[r²SCAN] In2Ga3P3S3 (space group Pm), neutral S vacancy (2-fold site), 33-atom cell, from the pure elements: ΔE_f = 1.4 eV
[PET-OMat-S (machine-learned potential)] MoCS (space group Cmc21), (010) surface, 5.0 Å film: E_surf = -0.3 J/m2
[GGA-PBEsol] rhombohedral Pd6Ga8Al (space group R-3, rhombohedral), neutral Pd vacancy (VPd), vs. pure elements, 30 atoms/cell: ΔE_f = 1.9 eV
[r²SCAN] orthorhombic NbPt7 (space group Fmmm, orthorhombic): theoretical band gap = 0.0 eV
[GGA-PBEsol] tetragonal Ni5Cu4 (space group I4/mmm, tetragonal): lattice constant a = 7.452 Å, unit-cell parameter c = 3.479 Å, ρ_calc = 9.413 g/cm^3, mean nearest-neighbor separation = 2.462 Å, mean Cu–neighbor distance (12 nearest neighbors) = 2.483 Å
[GGA-PBEsol] trigonal Y3Rh2AgIn3 (space group P31m, trigonal), neutral Y on the Rh site (YRh), 27-atom simulation cell: electronic DOS in a window of about ±0.4 eV centered on the Fermi energy = 0.598 states/eV per atom
[DD-RSH-CAM] monoclinic Sn2Ge3Si7 (space group Pm, monoclinic), substitutional C impurity at the Ge site (CGe) (site 2 of 3), substituted fraction x = 1/6: theoretical largest energy gap near the Fermi level = 0.440 eV, theoretical E_LUMO − E_HOMO = 0.440 eV
[HSEsol] Mn2Ag2AlS6 (space group C2/m), (110) surface, 9.7 Å film (remark: doubtful): theoretical band gap = 0.5 eV
[PET-MAD-S 1.6 (machine-learned potential)] hexagonal TaW2MoSe8 (space group P-6m2, hexagonal), neutral Se vacancy (VSe) (site 1 of 4), vs. pure elements, 36 atoms/cell (remark: doubtful: it includes the strain energy of another functional's geometry): ΔE_f = 2.8 eV
[LDA] orthorhombic cadmium telluride (CdTe) (space group Pbca, orthorhombic), (001)-oriented surface, 8.0 Å thick film (remark: doubtful: it includes the strain energy of another functional's geometry): E_surf = 0.3 J/m2
[GGA-PBEsol] SrMg3SnN4 (space group Cm), neutral N vacancy (site 4 of 4), 27-atom cell: theoretical largest energy gap near the Fermi level = 1.238 eV, theoretical E_LUMO − E_HOMO = 0.000 eV
[GGA-PBEsol] monoclinic YAsO (space group Cm, monoclinic), substitutional S impurity at the O site (SO), substituted fraction x = 1/10: substitution energy = 4.6 eV
[r2SCAN+SOC] tetragonal Y2AuZn (space group P4/mmm, tetragonal), substitutional Cd impurity at the Au site (CdAu), substituted fraction x = 1/8: electronic DOS in a window of about ±0.4 eV centered on the Fermi energy = 0.629 states/eV per atom
[r²SCAN] rhombohedral Y3Sc4N7 (space group R-3m, rhombohedral): theoretical largest energy gap near the Fermi level = 0.335 eV, theoretical E_LUMO − E_HOMO = 0.335 eV
[TASK] monoclinic In2Al (space group C2/c, monoclinic), substitutional Ge impurity at the Al site (GeAl), substituted fraction x = 1/8: electronic DOS in a window of about ±0.4 eV centered on the Fermi energy = 0.382 states/eV per atom
[SCAN+rVV10] orthorhombic AgCuIn2Sn2S8 (space group Imm2, orthorhombic), neutral Sn on the S site (SnS) (next to 1 Cu, 1 In and 2 Sn), vs. pure elements, 28 atoms/cell (remark: doubtful: it includes the strain energy of another functional's geometry): ΔE_f = 2.7 eV
[r2SCAN+rVV10] trigonal Ba5Ta4O15 (space group P-3m1, trigonal), substitutional Ir impurity at the Ta site (IrTa) (3-fold site), substituted fraction x = 1/4: theoretical largest energy gap near the Fermi level = 1.381 eV, theoretical E_LUMO − E_HOMO = 0.000 eV [experiment: undoped Ba5Ta4O15 (P-3m1): band gap = 3.98 eV (powder, UV-vis diffuse reflectance)]
[HISS] USeO5 (space group P21/m), sheet, 1 layer: theoretical minimum vertical band gap = 5.570 eV, directional harmonic mean hole mass ⟨1/m_h*⟩⁻¹ = 2.658 m_0
[r2SCAN+SOC] hexagonal HfTiN2 (space group P63/mmc, hexagonal): electronic DOS in a window of about ±0.4 eV centered on the Fermi energy = 0.114 states/eV per atom
[GGA-PBEsol] Y6FeSn2 (space group P-62m): lattice constant a = 8.033 Å, unit-cell parameter c = 4.232 Å, ρ_calc = 5.804 g/cm^3, mean nearest-neighbor separation = 3.039 Å, shortest interatomic contact = 2.846 Å
[HSE] (001)-oriented cubic Co4AgSe8 surface (space group F-43m, cubic), 14.9 Å thick film: theoretical band gap = 0.0 eV
[HSEsol] (100)-oriented tetragonal SrCoSi surface (space group P4/nmm, tetragonal), 3.9 Å thick film (remark: doubtful: it includes the strain energy of another functional's geometry): E_surf = 1.2 J/m2
[r²SCAN] rhombohedral Y2PtTe (space group R3m, rhombohedral): lattice constant a = 4.191 Å, unit-cell parameter c = 21.61 Å, ρ_calc = 7.585 g/cm^3, mean nearest-neighbor separation = 2.932 Å, shortest interatomic contact = 2.834 Å
[HSE] SnGeTe2, 2D form (remark: doubtful): ionization potential = 4.4 eV
[HISS] Ti2TaCu6 (space group P6/mmm), (10-10) surface, 12.6 Å film: electronic DOS in a window of about ±0.2 eV centered on the Fermi energy = 0.496 states/eV per atom
[r2SCAN+SOC] TaMoW2B2 (space group Cmmm) (remark: doubtful: it includes the strain energy of another functional's geometry): mixing energy relative to TaWB and MoWB in the P4/mbm structure = -7.188 meV/atom
[r²SCAN] wolframite-type scandium niobate, substitutional Ce impurity at the Sc site (CeSc), substituted fraction x = 1/4: net magnetic moment of the simulation cell (spin only) = 1 Bohr magnetons, maximum local spin moment = 0.882 Bohr magnetons
[HSE12s] HfSnTe4 (space group P3m1), Bi substituting for Te (site 3 of 4), 1 in 16: electronic DOS in a window of about ±0.4 eV centered on the Fermi energy = 0.297 states/eV per atom
[r²SCAN] hexagonal Sr3Ca3As4P2 (space group P-62m, hexagonal): theoretical band gap = 0.4 eV
[HSE] trigonal Ga2AlN2As (space group P3m1, trigonal), substitutional Si impurity at the Al site (SiAl) (3-fold site), substituted fraction x = 1/6: substitution energy = 3.2 eV
[GGA-PBEsol] (11-20)-oriented rhombohedral Ag2Cu5 surface (space group R-3m, rhombohedral), 5.3 Å thick film: electronic DOS in a window of about ±0.2 eV centered on the Fermi energy = 0.331 states/eV per atom
[LDA] 1T-NbTe2 (space group P-3m1), Ti substituting for Nb, 1 in 9: electronic DOS in a window of about ±0.4 eV centered on the Fermi energy = 0.623 states/eV per atom